Within MACE-MPA-0 (machine-learned potential), intermetallic Ta2Mo2Co11Ni [Amm2, No. 38] (remark: without LO-TO splitting) is found to have a top zone-centre optical mode of 257 cm-1.

Within DFT (PBEsol), GeGa2Te4 [I-4m2, No. 119] (with the lattice vectors of GeSc2Te4) (remark: without LO-TO splitting) is found to have a top zone-centre optical mode of 163 cm-1.

intermetallic CoPd2Ni [Pmm2, No. 25] was studied in EAM (force field) (remark: without LO-TO splitting), where its top zone-centre optical mode equals 256 cm-1.

WMoS2Se2 [P-6m2, No. 187] ((0001)-plane biaxial strain: +3%) was studied in GFN1-xTB (tight binding) (remark: doubtful: it relaxed to a cell whose proportions differ from the given one's by over 8%; without LO-TO splitting), where its top zone-centre optical mode equals 381 cm-1.

Within MACE-MPA-0 (machine-learned potential), Sr2TiMoS6 [I4/m] (remark: without LO-TO splitting) is found to have a top zone-centre optical mode of 375 cm-1.

Within DFT-LDA, β-HgS (remark: without LO-TO splitting) is found to have a top zone-centre optical mode of 185 cm-1. Experiment gives HgS (F-43m) a highest zone-centre phonon of 177 cm⁻¹ (film, optical spectra).

intermetallic HfW [Pm-3m, No. 221] (+2.4% (110) biaxial strain, out-of-plane dimension fixed) was studied in PET-OMAD-S (machine-learned potential) (remark: without LO-TO splitting), where its top zone-centre optical mode equals 157 cm-1.

Cs2SiBrI5 [I4mm] was studied in PET-OMAD-S (machine-learned potential) (remark: without LO-TO splitting), where its top zone-centre optical mode equals 308 cm-1.